{"compound": "RhHg2", "space_group": "P4/mmm", "method": "DFT-r2SCAN", "lattice parameter a [Å]": 4.586, "lattice constant c [Å]": 3.031, "experimental value": "a = 4.551, c = 2.998 Å (diffraction)"}
{"compound": "wurtzite-structure GaN containing 12.5 at.% calcium and 12.5 at.% titanium relative to total cations", "system": "fully relaxed Ga36Ca6Ti6N48 supercell, one special quasi-random structure", "method": "DFT-HSE06", "remark": "not checked against measurements", "lattice parameter a [Å]": 3.279, "c [Å]": 5.227}
{"compound": "Pca2_1 HfO2:(Gd,Si) with 6.25% Gd and 3.12% Si on the cation sublattice and 1.56% charge-compensating V_O on the O sublattice", "system": "fully relaxed Hf29Gd2SiO63 supercell, one special quasi-random structure", "method": "DFT-PBEsol", "remark": "not checked against measurements", "lattice parameter a [Å]": 5.239, "b lattice parameter [Å]": 5.041, "c [Å]": 5.070}
{"compound": "GaN with 33.3% cation-site Sc doping in the layered-hexagonal (h-BN-type) phase, layers held planar", "system": "Ga32Sc16N48 SQS supercell, one configuration, coherent with wurtzite (0001) at -1% biaxial strain", "method": "DFT-PBEsol", "remark": "not checked against measurements", "lattice parameter a [Å]": 3.266, "c [Å]": 4.910}
{"compound": "aluminum oxide Al2O3", "space_group": "R-3c, rhombohedral", "system": "structure type: corundum", "method": "RPBE", "lattice parameter a [Å]": 4.838, "lattice constant c [Å]": 13.217, "experimental value": "a = 4.76, c = 12.99 Å (corundum, room temperature or extrapolated to static limit)"}
{"compound": "perovskite BaTiO3 with 4 Hf for Ti in 8 formula units", "system": "one quasi-random cell, stress-free, space group Cc, pseudocubic axes a ≤ b ≤ c", "method": "DFT (LDA)", "remark": "not checked against measurements", "lattice parameter a [Å]": 4.044, "b-axis lattice constant [Å]": 4.046, "lattice constant c [Å]": 4.046, "V/f.u. [Å³]": 66.21, "average M–X–M angle between connected octahedra [degrees]": 175.9}
{"compound": "Dy-substituted anatase TiO2 with 2 Dy on the Ti sublattice and 1 vacancy on the O sublattice per 8 f.u.", "system": "most favorable arrangement found, P1 symmetry, no external stress, a ≤ b in the ideal anatase frame", "method": "DFT (LDA)", "remark": "not checked against measurements; the anatase cell is probably only metastable; the anatase cell is partly reconstructed", "lattice parameter a [Å]": 3.585, "b-axis lattice constant [Å]": 3.740, "lattice constant c [Å]": 10.491, "V/f.u. [Å³]": 35.01, "largest deviation of α, β or γ from 90° [degrees]": 4.6}
{"compound": "zinc blende GaN with Sc on 12.5% of the cation sites", "system": "stress-free, one quasi-random Ga42Sc6N48 cell", "method": "DFT-PBEsol", "lattice parameter a [Å]": 4.542}
{"compound": "polar o-ZrO2 with 6.25% of the cations replaced by Al and 1.56% of the O sites left vacant as compensation", "system": "(111) film, equibiaxial strain -1%, one SQS realization, cell contents Zr30Al2O63", "method": "DFT-r2SCAN", "remark": "not checked against measurements; the polar phase is strongly distorted", "lattice parameter a [Å]": 5.265, "b lattice parameter [Å]": 5.045, "c [Å]": 5.063}
{"compound": "perovskite-type SrZrO3", "system": "(001)-oriented film under +3% biaxial strain, Pnma phase, pseudocubic axes with a ≤ b", "method": "DFT-PBEsol", "remark": "not checked against measurements", "lattice parameter a [Å]": 4.212, "b-axis lattice constant [Å]": 4.212, "lattice constant c [Å]": 4.014, "V/f.u. [Å³]": 71.22, "average M–X–M angle between connected octahedra [degrees]": 156.3}
{"compound": "(Sb, N) co-doped anatase TiO2 (1 Sb_Ti + 1 N_O in 8 f.u.)", "system": "stress-free Cm phase, most stable arrangement tested, ideal anatase frame with a ≤ b", "method": "DFT (LDA)", "remark": "not checked against measurements", "lattice parameter a [Å]": 3.759, "b-axis lattice constant [Å]": 3.772, "lattice constant c [Å]": 9.617, "V/f.u. [Å³]": 34.09}
{"compound": "perovskite LaScO3", "system": "stress-free, space group Pnma, pseudocubic axes a ≤ b ≤ c", "method": "r2SCAN+rVV10", "lattice parameter a [Å]": 4.036, "b-axis lattice constant [Å]": 4.045, "lattice constant c [Å]": 4.045, "V/f.u. [Å³]": 66.01}